First-principles data

At the DFT (PBE) level, Ge5 S4 Se1 [#139] shows an atomic volume of 21.1 Å^3/atom.

According to DFT (PBEsol), InAlP2 [P-4m2] (-1.5% biaxial strain in the (001) plane) has an atomic volume of 22.4 Å^3/atom.

At the PET-OMAD-S (machine-learned potential) level, PdSe2 [Pa-3] shows an atomic volume of 19.4 Å^3/atom. In the lab, PdSe2 (Pbca) shows a volume of 21.20 Å³/atom (diffraction).

According to DFT (PBE), Hf1 O6 Pb2 Zr1 [#160] has an atomic volume of 14.8 Å^3/atom.

According to DFT (PBE), Sb2 V1 W1 [#164] has an atomic volume of 21.4 Å^3/atom.

According to DFT (PBEsol), Cd2AsI [P-6m2] (at 2 GPa) has an atomic volume of 25.1 Å^3/atom.

According to DFT (PBE), Cs2 O1 [#166] has an atomic volume of 39.2 Å^3/atom. When it is measured, the volume is 33.10 Å³/atom (diffraction).

At the PBE+D3(BJ) level, Hf1 S5 Se5 Zr4 [#156] shows an atomic volume of 22.9 Å^3/atom.

According to SevenNet-0 (machine-learned potential), Hf3 La1 Li1 O9 Sr1 [#156] has an atomic volume of 14.1 Å^3/atom.

According to SevenNet-l3i5 (machine-learned potential), BaCdN2C2S2Cl2 [Pm] has an atomic volume of 25.6 Å^3/atom.

According to DFT (LDA), P2 W1 [#36] has an atomic volume of 14.3 Å^3/atom. As measured, it has a volume of 14.64 Å³/atom (diffraction).

At the DFT (PBEsol) level, Al3 As1 P2 [#44] (uniaxial [001] strain of -0.75%) shows an atomic volume of 21.2 Å^3/atom.

At the DFT (PBE) level, Al2 Ga1 In1 N4 [#8] shows an atomic volume of 12.3 Å^3/atom.

At the SevenNet-l3i5 (machine-learned potential) level, Hf3TiB4 [Cmmm] (at 9 GPa) shows an atomic volume of 12.9 Å^3/atom.

According to MACE-MPA-0 (machine-learned potential), Cl6 Rb2 W1 Zr1 [#164] (remark: doubtful: it relaxed to a cell whose proportions differ from the given one's by over 8%) has an atomic volume of 26.3 Å^3/atom.

According to DFT (r2SCAN), Hf1 Mo1 N4 W2 [#164] (under biaxial strain of +1.2% in the (11-20) plane) has an atomic volume of 10.6 Å^3/atom.

According to DFT (PBE), Cr1 Ga3 Sr1 [#11] has an atomic volume of 21.5 Å^3/atom.

At the MACE-MPA-0 (machine-learned potential) level, wurtzite InN (under biaxial strain of -2.25% in the (11-20) plane) shows an atomic volume of 15.8 Å^3/atom. In the lab, unstrained InN (P63mc) shows a volume of 15.39 Å³/atom (diffraction).

At the DFT (LDA) level, S3 Se1 Zn4 [#156] (uniaxial [0001] strain of -1%) shows an atomic volume of 19.2 Å^3/atom.

At the DFT (PBE) level, Ag2 Co1 Cu1 [#187] (under biaxial strain of +1% in the (0001) plane) shows an atomic volume of 15.0 Å^3/atom.

According to PET-MAD-S 1.6 (machine-learned potential), Al1 Ga1 In4 Lu4 N10 [#6] has an atomic volume of 12.0 Å^3/atom.

At the r2SCAN+rVV10 level, ZnSnBi2 [R3m] shows an atomic volume of 34.0 Å^3/atom.

According to DFT (PBEsol), orthorhombic PVO4 [#63] (nonmagnetic calculation) has an atomic volume of 9.9 Å^3/atom. When PVO4 (Cmcm) is measured, the volume is 10.65 Å³/atom (diffraction).

According to MACE-MPA-0 (machine-learned potential), Ge1 O4 Sn1 [#65] (under biaxial strain of +1.5% in the (001) plane) has an atomic volume of 11.3 Å^3/atom.